When Mg3TeSeS in Cc, #9 is calculated with DD-RSH-CAM with spin-orbit coupling, the calculated band gap is 4.2 eV.
We ran an optimally tuned hybrid (PBE-based, with a spin-orbit correction) on K2ZrSiO5 in P63/mmc, #194 and found that its calculated energy difference ΔEg between the smallest direct and fundamental band gaps using the optimally tuned (OT) hybrid is 0.00 eV.
When LiSbO3 in R-3 is calculated with r2SCAN meta-GGA, the volume per atom is 11 A^3/atom. Experimentally, LiSbO3 (Pnna) has a volume of 10.78 Å³/atom (diffraction).
When MnRhZn in I4mm, #107 is calculated with r2SCAN meta-GGA, the E_f is -0.4 eV per atom.
When Ba2HfZrO6 in Fm-3m, #225 (species: BaO) is calculated with r2SCAN meta-GGA, the energy to give off solid BaO is 1.24 eV per formula unit of BaO and the first-step weight loss due to BaO release is 23.9 %.
We ran r2SCAN meta-GGA on EuBeF4 in I41/amd, #141 and found that its volume per atom is 14 A^3/atom.
When Bi2Ge3Te6 in R-3m, #166 is calculated with r2SCAN+D4, the net magnetization is 0.0 μB/atom.
When InGeAsSe in P-3m1 is calculated with HSE06 hybrid DFT, the calculated band gap is 0.8 eV.
We ran r2SCAN meta-GGA on PaOs in Cmcm and found that its energy relative to competing phases is -181 meV per atom and its density of states at the Fermi level is 0.67 per eV per atom.
When strontium metaniobate in P63/mcm, #193 is calculated with r2SCAN meta-GGA, the calculated density is 4.71 g/cm^3, the energy relative to competing phases is 39 meV per atom and the energy of cohesion is 6.62 eV per atom. Measurements on SrNb2O6 (monoclinic, P21/c) find a density of 5.11 g/cm³ (298 K).
When K2ReMnH6 in Fm-3m, #225 is calculated with r2SCAN meta-GGA, the maximum atomic magnetic moment μ_max is 3.89 μ_B, the Js is 0.00 T and the energy advantage of parallel spin alignment over the best alternative arrangement is -58 meV per magnetic atom.
When Gd2Pd4InSn in P4/mmm, #123 is calculated with DFT (PBE), the calculated band gap is 0.0 eV.
We ran HSE06 hybrid DFT on NiMnS2 in P63mc, #186 and found that its calculated band gap is 1.9 eV.
When Sr2Cu3O4Cl2 in I4/mmm, #139 is calculated with DFT (PBE), the maximum atomic magnetic moment μ_max is 0.52 μ_B, the Js is 0.00 T, the magnitude of the spin polarisation of the Fermi-level density of states is 0.0 % and the energy advantage of parallel spin alignment over the best alternative arrangement is -19 meV per magnetic atom. Experiment gives Sr2Cu3O4Cl2 (I4/mmm) an ordered moment of 0.8 μB (single crystal, for Cu, 10 K, neutron diffraction).
When Ar2LaMoF6 in Fm-3m is calculated with r2SCAN+U, the calculated density is 4.09 g/cm^3 and the energy relative to competing phases is 78 meV per atom.
We ran r2SCAN+rVV10 on Ba2CoRhN2 in P-3m1, #164 and found that its volume per atom is 24 A^3/atom.
We ran r2SCAN+rVV10 on Ca3BiS3Br3 in R-3m, #166 and found that its E_f is -1.9 eV per atom.
We ran r2SCAN+rVV10 on Mg3Cd4TeS6 in R3 and found that its volume per atom is 25 A^3/atom.
We ran DFT (PBE) on uranium disilicide in I41/amd, #141 and found that its E_f is -0.3 eV per atom. Measurements on USi2 (I41/amd) find a formation enthalpy of -131 kJ/mol (direct-reaction calorimetry).
We ran r2SCAN meta-GGA on SrHf2O4F2 in C2/c, #15 and found that its calculated minimum direct band gap is 4.89 eV and its calculated band gap with SOC is 4.79 eV.
We ran r2SCAN+U on Y2BeNiO6 in Fm-3m, #225 and found that its net magnetization is 0.0 μB/atom.
When NaCrPO4 in P-1 is calculated with r2SCAN+U+rVV10, the calculated density is 3.43 g/cm^3 and the energy relative to competing phases is 81 meV per atom.
When SiO2N in Imma is calculated with r2SCAN meta-GGA, the calculated density is 2.16 g/cm^3, the energy relative to competing phases is 16 meV per atom and the energy of cohesion is 6.04 eV per atom.
When Pa2O4S in Cmmm, #65 is calculated with HSE06 hybrid DFT, the calculated minimum direct band gap is 2.95 eV.